rhombohedral As2Au3CsRb2 (R-3m) / r²SCAN+rVV10 / volume per atom 29.9 Å³ per atom
HgGa2O2Se2 (P21) / r2SCAN / volume per atom 19.8 Å³ per atom
monoclinic BiGaO3 (Cm) / r²SCAN+U / volume per atom 14.3 Å³ per atom
monoclinic Cl4CsMo (C2/m) / r²SCAN+U+rVV10 / volume per atom 27.6 Å³ per atom
rhombohedral AuBrCa2O2 (R-3m) / HSE06 / volume per atom 20.0 Å³ per atom
orthorhombic AlCsSe3Zn (P2221) / r2SCAN / volume per atom 27.5 Å³ per atom
tetragonal BeLiO4P (I-4) / HSE06 / volume per atom 9.9 Å³ per atom
NaScV3O5 (P2/m) / r²SCAN+U / volume per atom 10.7 Å³ per atom
WS2 (R-3m) / r²SCAN+rVV10 / volume per atom 19.0 Å³ per atom; vs measured: WS2 (R3m): volume 17.74 Å³/atom (diffraction)
monoclinic BiSe6Y3 (Pm) / r²SCAN+rVV10 / volume per atom 25.1 Å³ per atom
orthorhombic OS2Sb2 (Pccn) / r²SCAN+D4 / volume per atom 24.8 Å³ per atom; vs measured: OS2Sb2 (P-1): volume 21.36 Å³/atom (diffraction)
hexagonal CaOs2 (P63/mmc) / r2SCAN / volume per atom 17.7 Å³ per atom
monoclinic ErO3Rb3 (C2/m) / r2SCAN / volume per atom 23.5 Å³ per atom
tetragonal HgRb2SiTe4 (I-42m) / HSE06 / volume per atom 36.4 Å³ per atom
rhombohedral Cl6MnMo (R-3) / r²SCAN+U / volume per atom 23.3 Å³ per atom
tetragonal CdCuF6K2 (P4/mmm) / r2SCAN / volume per atom 14.9 Å³ per atom